First-principles data

With DFT (LDA), we obtain for lillianite (Pb3Bi2S6) a formation energy per atom of -0.47 eV atom⁻¹. With vdW-DF3-opt2, we obtain for willemite-type Zn2GeO4 a formation energy per atom of -1.68 eV atom⁻¹. Calculations on RbCoF3 (Pm-3m) with vdW-DF2 yield a formation energy per atom of -2.55 eV atom⁻¹. In the lab, CsPbI3 (Pnma) shows a formation enthalpy of -538.9 kJ/mol, or -1.117 eV/atom (solution calorimetry in DMSO). Calculations on delta-CsPbI3 with r2SCAN+D4 yield a formation energy per atom of -1.20 eV atom⁻¹. Calculations on YbAgGe (P-62m, #189) with HSE06+D3 yield a formation energy per atom of -0.50 eV atom⁻¹. When Na2SO4 (Fddd) is measured, the formation enthalpy is -1387.1 kJ/mol, or -2.0537 eV/atom (orthorhombic, 298 K). With revPBE, we obtain for Na2SO4-V a formation energy per atom of -1.67 eV atom⁻¹. Calculations on YbB6 (Pm-3m, #221) with DFT-HSE06 yield a formation energy per atom of -0.43 eV atom⁻¹. Calculations on EuIr2Si2 (I4/mmm) with DFT-HSE06 yield a formation energy per atom of -1.04 eV atom⁻¹. With r2SCAN+D3, we obtain for chalcopyrite LiGaTe2 a formation energy per atom of -0.73 eV atom⁻¹. When YbS (Fm-3m) is measured, the formation enthalpy is -97.9 kcal/mol (298 K). With DFT-PBE, we obtain for rock-salt YbS a formation energy per atom of -2.11 eV atom⁻¹. Experimentally, Cu3Sn (phase not stated) has a formation enthalpy of -30.1 kJ/mol. Calculations on ε-Cu3Sn (Cmcm, #63) with MACE-MPA-0 (a learned potential that was trained on PBE), at its own relaxed structure and not DFT's yield a formation energy per atom of 0.01 eV atom⁻¹. Calculations on Cd4As2Br3 (Pa-3, #205) with revPBE+D3 yield a formation energy per atom of -0.43 eV atom⁻¹. Calculations on Na2ZnGe2S6 (Cc, #9) with revTPSS yield a formation energy per atom of -0.74 eV atom⁻¹. When NdN (Fm-3m) is measured, the formation enthalpy is -73 kcal/mol (NaCl type). Calculations on NdN (Fm-3m) with MS2 yield a formation energy per atom of -1.41 eV atom⁻¹. In the lab, FeAl (Pm-3m) shows a formation enthalpy of -50 kJ/mol (thermochemical measurement). With rVV10, we obtain for FeAl (Pm-3m) a formation energy per atom of -0.34 eV atom⁻¹. In the lab, ZrPd3 (P63/mmc) shows a formation enthalpy of -338 kJ/mol. With SCAN, we obtain for D024 ZrPd3 (P63/mmc) a formation energy per atom of -0.89 eV atom⁻¹.